Simulation summary

Q: What does r²SCAN+D3(BJ) give for C14H24Ge2 (C2/m, #12) (under 1 GPa)?
A: The calculated energy band gap is 4.74 eV.

Q: What does r²SCAN+D3(BJ) give for C5H10N2O6 (P21, #4) (under 6 GPa)?
A: The calculated energy band gap is 5.25 eV.

Task: estimate the vdW-DF3-opt1 result for ordered YSc0.5In0.5N2 (C2, #5).
Answer: calculated energy band gap 0.77 eV

Measurements on unstrained CsSn2Br5 (I4/mcm) find a band gap of 3.3 eV (powder, diffuse reflectance).
Q: What does HSE06 hybrid DFT give for CsSn2Br5 (I4/mcm) (-3% uniaxial strain along [110])?
A: The calculated energy band gap is 3.18 eV.

Experimentally, unstrained BN (hexagonal, P63/mmc) has a band gap of 6.4 eV (approximate).
Q: What does HSE06@PBE give for hexagonal BN (-3.6% strain applied along the [1-100] axis)?
A: The calculated energy band gap is 4.88 eV.

Q: What does vdW-DF3-opt1 give for Ag6AuCuSc4 (I4mm, #107)?
A: The calculated energy band gap is 0.00 eV.

Q: What does r2SCAN meta-GGA give for Pd2GdSi2 (I4/mmm, #139) (-3% strain applied along the [001] axis)?
A: The calculated energy band gap is 0.00 eV.

Task: estimate the evGW@r²SCAN result for AlSiTaO6 (P42nm).
Answer: calculated energy band gap 5.11 eV

Task: estimate the PBE0 result for ordered Cd0.75Hg0.25Se (Pm, #6) (-3.6% biaxial strain parallel to (100), zero out-of-plane strain).
Answer: calculated energy band gap 1.85 eV

Task: estimate the GGA-PBEsol result for NbZnAgO4 (I-4, #82) (+1.5% biaxial strain parallel to (001), zero out-of-plane strain).
Answer: calculated energy band gap 1.93 eV

When ZrGe (Pnma) is measured, the band gap is 0 eV (metallic, no gap).
Task: estimate the HSE06 hybrid DFT result for ZrGe (P63/mmc).
Answer: calculated energy band gap 0.00 eV

Task: estimate the DFT-LDA result for C5H3I2N (Fmm2, #42) (-0.75% strain applied along the [100] axis).
Answer: calculated energy band gap 3.26 eV

Q: What does HSE06 hybrid DFT give for ScBiO3 (Cc) (at 5 GPa)?
A: The calculated energy band gap is 3.70 eV.

Task: estimate the MGGAC result for Ga2ZnS4 (P-3m1, #164).
Answer: calculated energy band gap 1.44 eV

Q: What does HSE06 hybrid DFT give for LiAgInTaTe4 (P222)?
A: The calculated energy band gap is 0.00 eV.

Task: estimate the WC result for ordered ZnSiAs1.5Sb0.5 (C2, #5).
Answer: calculated energy band gap 0.59 eV

Task: estimate the LDA (VWN) result for MgNa2H4 (I4/mmm, #139).
Answer: calculated energy band gap 3.11 eV

Q: What does optB88-vdW give for Ti2LaNaO6 (P4/mmm, #123) (lattice parameters set to NaLaZr2O6 values)?
A: The calculated energy band gap is 1.48 eV.

Task: estimate the PBEsol+DMFT result for Sn4Au2PdCo (C2/m, #12) (-2.4% biaxial strain parallel to (100), zero out-of-plane strain).
Answer: calculated energy band gap 0.00 eV

Q: What does HSE06 hybrid DFT give for Cs4In4As3P (P1)?
A: The calculated energy band gap is 0.94 eV.

Task: estimate the PBEsol+DMFT result for LaCo2SiN (Cmcm).
Answer: calculated energy band gap 0.00 eV

Q: What does HSE06@PBE give for SrCd2As2 (P-3m1) (+0.8% uniaxial strain along [0001])?
A: The calculated energy band gap is 0.77 eV.

Task: estimate the DD-r²SCANH result for Be2Si2NAs3 (C2, #5).
Answer: calculated energy band gap 1.49 eV

Task: estimate the GGA-PBEsol result for V5CrFe4 (P4/mmm).
Answer: calculated energy band gap 0.00 eV

Q: What does r2SCAN meta-GGA give for Sn2Co (I4/mcm, #140) (+1.6% biaxial strain parallel to (100), zero out-of-plane strain)?
A: The calculated energy band gap is 0.00 eV.

Q: What does HSE06 hybrid DFT give for PtSn3S6Se2 (C2/m, #12)?
A: The calculated energy band gap is 1.69 eV.

Task: estimate the r²SCAN+rVV10 result for SnMgSi2O6 (R3, #146) (R3 site ordering, fraction of unlike pairs = 100%).
Answer: calculated energy band gap 3.08 eV

Q: What does HSE06 hybrid DFT give for Sn3Mg4 (Immm, #71) (under 2 GPa)?
A: The calculated energy band gap is 0.00 eV.

Task: estimate the r2SCAN meta-GGA result for Rh2CrSe4 (C2/m, #12) (moments aligned in the same direction).
Answer: calculated energy band gap 0.00 eV

Q: What does HSE06 hybrid DFT give for TiCaP2O8 (C2/m, #12)?
A: The calculated energy band gap is 4.15 eV.

Q: What does HSE06 hybrid DFT give for BSiSbN4 (R3, #146)?
A: The calculated energy band gap is 4.03 eV.

Q: What does HSE06 hybrid DFT give for CaMgSn2P4 (I-4)?
A: The calculated energy band gap is 2.00 eV.